Calculated properties

When orthorhombic Zr-Cu-Al compound ZrCuAl [Imma] is calculated with MACE-MPA-0 (machine-learned potential), the bulk elastic modulus is 131 GPa.
When tetragonal barium rhodium boride (BaRh2B2) [I4/mmm] is calculated with MS-PBEl, the average volume per atom is 17.5 Å³ per atom. Measurements on it find a volume of 17.24 Å³/atom (diffraction).
When tetragonal ruthenium nickel tin silicide (Ru2NiSnSi2) [P4/mmm] is calculated with SevenNet-l3i5 (machine-learned potential) (remark: doubtful: it relaxed to a cell whose proportions differ from the given one's by over 8%), the average volume per atom is 14.4 Å³ per atom.
We ran r2SCAN on Ti2Ru4Ni2Al3Si [I4mm] (-3% biaxial strain in the (001) plane) and found that its average volume per atom is 12.6 Å³ per atom.
We ran HSE06 on rhombohedral LiAlS2 (lithium aluminum disulfide) [R3m] and found that its average volume per atom is 17.1 Å³ per atom.
We ran rev-vdW-DF2 on Mo4SeTe7 [P3m1] and found that its average volume per atom is 25.0 Å³ per atom.
When orthorhombic copper cobalt tin telluride (CuCoSnTe4) [Imma] is calculated with r2SCAN, the ρ_calc is 6.817 g/cm^3, the mean nearest-neighbor separation is 2.639 Å, the cell parameter a is 8.010 Å, the cell parameter along the b axis is 8.020 Å, the c-axis length is 11.40 Å and the mean distance d_avg of the 4 nearest atoms from the Te site is 2.729 Å.
We ran PBEsol on rhombohedral lithium osmium chloride (LiOsCl6) [R-3] and found that its magnetization M is 0.37 μB/atom.
We ran r2SCAN on rhombohedral sodium scandium indium chloride (Na2ScInCl6) [R3] (+1.5% strain applied along the [1-100] axis) (remark: doubtful) and found that its conduction-band effective mass is 5.43 mₑ.
When hexagonal MnSiN2 (manganese silicon nitride) [P63/mmc] (constrained to the MnCN2 lattice) is calculated with r2SCAN (remark: doubtful), the spin polarization P close to the Fermi level is 28.50 %.
When Fe9Co2Pd [P4/mmm] is calculated with r2SCAN (remark: without LO-TO splitting), the maximum zone-center phonon frequency (no LO-TO splitting) is 302 cm⁻¹.
We ran LAK on tetragonal strontium molybdenum selenide (SrMoSe4) [I41/amd] and found that its ΔEf is -0.95 eV per atom.
When tetragonal Au-Ag compound AuAg [I41/amd] (optimized from an orthorhombic Fddd starting geometry) is calculated with PBEsol, the polycrystalline transverse sound velocity is 1.503 km s⁻¹ and the θD from the mean sound velocity is 197.6 K.
We ran PBEsol on FePt3Co8 [P2/m] and found that its ΔEf is -0.05 eV per atom.
When W3In [P4/mmm] is calculated with PBEsol, the average volume per atom is 16.8 Å³ per atom.
When Si2H2Cl4 [P21/c] is calculated with PBEsol+D3(BJ), the calculated electronic band gap is 4.42 eV.
We ran HLE17 on In2Al2STe3 [P3m1] and found that its hole effective mass (harmonic mean over directions) is 0.402 mₑ.
We ran MACE-MPA-0 (machine-learned potential) on tetragonal Mn-Co-Al-Ga compound MnCo3Al2Ga2 [P4mm] and found that its average volume per atom is 12.2 Å³ per atom.
When monoclinic niobium selenide (Nb2Se3) [P21/m] is calculated with GFN1-xTB (tight binding), the electronic density of states near the Fermi level (within about 0.2 eV) is 0.986 states/eV per atom.
When tetragonal Ag1 Cu1 S4 Si1 Zn1 [I-4] is calculated with HSE06, the ρ_calc is 4.162 g/cm^3, the mean nearest-neighbor separation is 2.242 Å, the cell parameter a is 5.302 Å, the c-axis length is 11.16 Å and the mean distance d_avg of the 4 nearest atoms from the Zn site is 2.385 Å.
We ran PET-OMAD-S+D3(BJ) (machine-learned potential) on monoclinic C3H9IPb [P21/m] (remark: without LO-TO splitting) and found that its maximum zone-center phonon frequency (no LO-TO splitting) is 3102 cm⁻¹.
When triclinic C5H10N10O2 [P-1] (under 1 GPa pressure) is calculated with rVV10 (remark: doubtful), the hole effective mass (harmonic mean over directions) is 5.280 mₑ.
We ran HSE06 on rhombohedral F1 Ge1 Sr1 [R-3m] and found that its calculated Eg (direct) is 1.111 eV, its shear modulus (VRH average) is 37.56 GPa, its E_VRH is 92.78 GPa, its Poisson's ratio νH in the Hill approximation is 0.235, its longitudinal wave speed cL in a polycrystal is 4.795 km s⁻¹ and its polycrystalline transverse sound velocity is 2.822 km s⁻¹.
We ran r2SCAN on tetragonal mercury gallium selenide (HgGaSe2) [I4/mcm] (under 2 GPa pressure) and found that its electronic density of states near the Fermi level (within about 0.2 eV) is 0.412 states/eV per atom.